Simulation summary

When Ag₆NbVO₈ [C2] is calculated with PET-OMat-S (machine-learned potential), the polycrystalline shear modulus in the Voigt-Reuss-Hill approximation is 11.92 GPa, the aggregate Young's modulus Y (VRH) is 33.18 GPa, the frequency of the highest optical mode at Γ in the computed cell is 757.5 cm^-1, the ΔH_mix relative to Ag₃VO₄ (C2/c) and Ag₃NbO₄ (C2/c) is 0.165 meV per atom, the ν (Hill average) is 0.392 and the polycrystalline longitudinal sound velocity is 3.339 km s⁻¹. When a neutral H vacancy (4-fold site) in TiNbH4 [R-3m] (24-atom cell, from the pure elements) is calculated with PBEsol, the energy of formation is 0.7 eV. When rhombohedral V₂O₃ is calculated with WC (remark: doubtful), the density of states N(E) averaged over approximately EF ± 0.2 eV is 0.317 states/eV per atom and the near-EF spin polarization is 40.17 %. We ran PBE0@PBE on a (001)-oriented surface of rock salt BaSe [Fm3̄m] (16.7 Å film) and found that its ionization potential is 5.2 eV. When BaSe (cubic, Fm-3m) is measured, the ionisation energy is 4.7 eV (298 K, photoelectric threshold). We ran EAM (force field) on Co₂Cu₃ [R3̄m] and found that its B0 is 135 GPa. We ran PBE on the (11-20) surface of GaAlNP [P3m1] (3.5 Å film) and found that its ionization potential is 5.5 eV. We ran PBE0@PBE on a (101̄0)-oriented surface of wurtzite CdS [P6₃mc] (18.1 Å film) and found that its theoretical electronic band gap is 2.9 eV. In the lab, bulk CdS (P63mc) shows a band gap of 2.42 eV. We ran B3PW91 on K₄CdAsP [R3m] and found that its theoretical electronic band gap is 1.8 eV.